Simulation summary

Q: What does rev-vdW-DF2 give for Ga3AlTeSe3 (P3m1, No. 156) (at 2 GPa)?
A: The calculated minimum direct energy gap is 0.480 eV.

Q: What does DFT-HSE06 give for CsRbOsO4 (C2)?
A: The volume per atom is 27.8 A^3/atom.

Task: estimate the DFT-PBEsol result for MgAg2SnTe4 (Fmm2, No. 42).
Answer: volume per atom 32.7 A^3/atom

Task: estimate the DFT-r2SCAN result for zinc orthovanadate (R-3m, No. 166) (-2% biaxial strain in the (0001) plane).
Answer: calculated minimum direct energy gap 3.059 eV
Experimentally, unstrained Zn3V2O8 (Cmce) has a band gap of 2.96 eV (powder, UV-vis absorption edge with integrating sphere).

Task: estimate the PET-OMat-S (machine-learned potential) result for Nb3W4Mo (P4/mmm, No. 123).
Answer: E_f -0.03 eV/atom

Q: What does PBEsol+DMFT give for Sr3Ru2O7 (I4/mmm)?
A: The maximum PM-phase persistent d-shell moment is 1.200 μB, the largest instantaneous d-shell magnetic moment is 1.834 μB and the mass enhancement m*/m is 2.615.

Task: estimate the DFT-r2SCAN result for Hf7Co6 (R-3m, No. 166).
Answer: E_f -0.17 eV/atom

Task: estimate the DFT-PBEsol result for MnFe2Al3 (Cmmm, No. 65) (at 4 GPa).
Answer: largest Mn–ligand distance in the first coordination shell 2.895 Å and dilatation ΔV/V -2.192 %

Task: estimate the DFT-r2SCAN result for La4SeS3O4 (Cm) (at 4 GPa).
Answer: volume per atom 19.1 A^3/atom

Q: What does DFT (LDA) give for Zr5Zn2Al (I4/mmm, No. 139) (remark: doubtful: it includes the strain energy of another functional's geometry)?
A: The E_f is -0.28 eV/atom.

Q: What does DFT-PBEsol give for beta-uranium disilicide (P6/mmm, No. 191) (+1% biaxial strain in the (10-10) plane)?
A: The volume per atom is 17.5 A^3/atom.
As measured, unstrained USi2 (P6/mmm) has a volume of 20.08 Å³/atom (diffraction).

Q: What does PBEsol+SOC give for Pb2CoNbO6 (Fm-3m)?
A: The calculated minimum direct energy gap is 0.520 eV.

Task: estimate the DFT-PBEsol result for Pt3Pd2Cu (P-3m1, No. 164) (at 9 GPa).
Answer: reflectivity at 589 nm 74.28 %, n at 589 nm 1.969, extinction coefficient at 589 nm 4.670, n at 193 nm 1.309 and extinction coefficient at 193 nm 1.454

Q: What does DFT-PBEsol give for In2GeS (Pmn21, No. 31) (at 6 GPa)?
A: The calculated electronic band gap is 0.00 eV.

Q: What does PBEsol+DMFT give for Ta2TiSi3C6 (P3m1, No. 156) (+1% biaxial strain in the (11-20) plane)?
A: The maximum PM-phase persistent d-shell moment is 0.077 μB, the largest instantaneous d-shell magnetic moment is 1.464 μB and the mass enhancement m*/m is 1.023.

Task: estimate the rVV10 result for beta-oxygen (R-3m, No. 166) (remark: doubtful).
Answer: effective mass of electrons 3.45 m0

Q: What does AM05 give for Co3Si (P63/mmc) (+3% uniaxial strain along [0001])?
A: The calculated electronic band gap is 0.00 eV.
In experiments on unstrained Co3Si (phase not stated), the band gap is 0 eV (metallic, no gap).

Task: estimate the DFT (LDA) result for K2AlF6 (P-3m1) (at 15 GPa).
Answer: mean density of states in a window of roughly ±0.2 eV centred on E_F 1.209 states/eV per atom

Q: What does PET-OMat-S (machine-learned potential) give for TaCo2 (I41/amd, No. 141)?
A: The E_f is -0.22 eV/atom.

Task: estimate the PET-MAD-S 1.6 (machine-learned potential) result for ZrPd8 (I4/mmm, No. 139) (at 8 GPa).
Answer: volume per atom 14.8 A^3/atom

Task: estimate the v2-sregTM result for Co2PtSiGe (Amm2).
Answer: magnetic moment 0.00 μ_B/atom

Task: estimate the DFT-r2SCAN result for Zr3GaC (Pm-3m).
Answer: E_f -0.65 eV/atom

Q: What does DFT-HSE06 give for RbNaBi2Ti4O12 (Amm2, No. 38) (on the lattice of KNaBi2Ti4O12)?
A: The calculated minimum direct energy gap is 4.100 eV.

Q: What does SCAN+rVV10 give for CdMnSSe (Pmm2) (spins alternating (010) planes) (remark: doubtful: it includes the strain energy of another functional's geometry)?
A: The energy referenced to the solution from a ferromagnetic initial guess is -69.35 meV per Mn atom.